Calculated properties

- rock-salt CaSe (Fm-3m), (001) surface, 11.8 Å film: PBE+D3 electron affinity χ 2.52 eV; vs expt.: CaSe (Fm-3m): electron affinity = 2.32 eV (temperature dependence of conductivity and thermionic emission)
- monoclinic ZnSiPAs (Cc), (010) surface plane, 3.9-Å-thick slab: DFT (PBEsol) surface energy 0.69 J/m2
- tetragonal VS2 (vanadium disulfide) (P42/mnm), (100) surface plane, 8.5-Å-thick slab: SevenNet-l3i5 (machine-learned potential) surface energy 0.02 J/m2
- monoclinic WSSe (C2/m), two-dimensional crystal, layer count 2: DFT (LDA) electron affinity χ 4.12 eV
- rutile tungsten dioxide, (100) surface plane, 5.0-Å-thick slab: DFT (PBE) average nearest-neighbour interatomic distance 1.949 angstrom, slab thickness between the outermost nuclei 5.141 angstrom, minimum nearest-neighbour distance 1.949 angstrom
- ZrSSe (P3m1), sheet, 4 layers: optB88-vdW (remark: doubtful) VBM depth below vacuum 5.53 eV
- trigonal Zn2SSe (P3m1), V_Zn^{0} (next to 3 S and 1 Se), 36 atoms per supercell: DFT (PBEsol) average outward movement of the atoms coordinating the defect site -0.070 angstrom, largest atomic shift in the host crystal 0.212 angstrom
- tetragonal magnesium cadmium telluride (MgCd4Te5) (I-4m2), Sb_Te (site 2 of 3), 10% Sb-doped: DFT (PBEsol) cell length a 4.529 angstrom, length of lattice vector c 33.08 angstrom, ⟨d⟩ from the doped site to its 4 NNs 2.769 angstrom, relative variation of the volume per atom -0.372 %